Simulation summary

r2SCAN+U predicts that cobalt(II) oxide (CoO) (space group P6_3mc) has a cell volume per atom of 12 Å³/atom. When CoO (Fm-3m) is measured, the volume is 9.65 Å³/atom (diffraction).
r2SCAN predicts that TiVN2 (space group R-3m) has a shear modulus of 194 GPa and an elastic modulus of 469 GPa.
r2SCAN predicts that BHS (space group R-3) has a total magnetic moment per atom of 0.0 Bohr magnetons per atom.
r2SCAN gives dicobalt phosphide (Co2P) (space group P4/nmm) a cell volume per atom of 11 Å³/atom. Measurements on Co2P (Pnma) find a volume of 10.92 Å³/atom (diffraction).
PBE+U predicts that BaSrCo2O5 (space group P4/mbm) has a D_calc of 5.57 g cm⁻³.
r2SCAN gives ThRh (space group Pnma) a total magnetic moment per atom of 0.0 Bohr magnetons per atom.
r2SCAN predicts that RbCr2OSe2 (space group P4/mmm) has a formation enthalpy of -1.4 eV/atom.
HSE06+D3 gives AgZrIO6 (space group P312) a total magnetic moment per atom of 0.0 Bohr magnetons per atom.
r2SCAN gives HfVO4 (space group Imma) a cell volume per atom of 12 Å³/atom.
HSE06 gives PbThCl3F3 (space group P-6) a total magnetic moment per atom of 0.0 Bohr magnetons per atom.
r2SCAN gives CsK2As7 (space group Cc) a D_calc of 3.56 g cm⁻³.
r2SCAN predicts that Ca3La4Cr2N8 (space group C2/m) has a total magnetic moment per atom of 0.0 Bohr magnetons per atom.
HSE06 predicts that LaIrF6 (space group R-3m) has a calculated min. direct gap of 4.51 eV.
HSE06 predicts that strontium yttrium tantalate (Sr2YTaO6) (space group I4/m) has a cell volume per atom of 14 Å³/atom. When Sr2YTaO6 (P21/c) is measured, the volume is 14.04 Å³/atom (293 K, diffraction).
r2SCAN+rVV10 gives LaAcCl6 (space group P-6) a D_calc of 4.37 g cm⁻³, a signed distance to the hull of all other phases (positive above) of 3 meV/atom and a cohesive energy of 4.91 eV/atom.
r2SCAN gives HfTaC2 (space group R-3m) a shear modulus of 220 GPa and an elastic modulus of 528 GPa. As measured, HfTaC2 (alloy, Fm-3m) has a Young's modulus of 559.3 GPa.
HSEsol predicts that Cs2InH3 (space group P-3m1) has a cell volume per atom of 27 Å³/atom.
r2SCAN predicts that GeNb2O7 (space group C2) has a total magnetic moment per atom of 0.0 Bohr magnetons per atom.
PBEsol predicts that LiSrC2N (space group Pm) has a D_calc of 3.14 g cm⁻³.
HSEsol predicts that monoclinic K2TeBr6 (space group P21/c) has a total magnetic moment per atom of 0.0 Bohr magnetons per atom.
r2SCAN+U gives Ca2FeO4 (space group C2/m) a D_calc of 3.39 g cm⁻³ and a signed distance to the hull of all other phases (positive above) of 52 meV/atom.
r2SCAN predicts that β-lanthanum scandium borate (space group R32) has a total magnetic moment per atom of 0.0 Bohr magnetons per atom.
r2SCAN gives L21 ScPd2Al a shear modulus of 44 GPa and an elastic modulus of 119 GPa.
r2SCAN predicts that BaSrCo2O6 (space group P4/mmm) has a formation enthalpy of -1.9 eV/atom.
r2SCAN predicts that Ba2RhH5 (space group Pmn2_1) has an electronic part of the relative permittivity at the r²SCAN level of 6.40.
r2SCAN predicts that NaCdP (space group P6_3/mmc) has a cell volume per atom of 23 Å³/atom.
r2SCAN predicts that MnCoB (space group P-62m) has a calculated band gap of 0.0 eV.
r2SCAN gives LiMn2S3 (space group Cmc2_1) a calculated band gap of 0.0 eV.
PBE gives Mn2SbO6 (space group P4_2/mnm) a largest local moment of 2.71 μ_B, a magnetisation μ0M of 0.00 T, an abs(P(EF)) of 0.0 % and an energy gain of the FM state over the most stable alternative spin configuration of -7 meV per magnetic atom.
HSE06 predicts that Rb2BaCr2O8 (space group R-3m) has a calculated band gap of 4.5 eV.
r2SCAN gives KCo2AsTe (space group I4mm) a largest local moment of 1.34 μ_B, a magnetisation μ0M of 0.00 T, an abs(P(EF)) of 0.0 % and an energy gain of the FM state over the most stable alternative spin configuration of -24 meV per magnetic atom.
r2SCAN+U gives Gd2MgMnO6 (space group R-3) a total magnetic moment per atom of 0.0 Bohr magnetons per atom.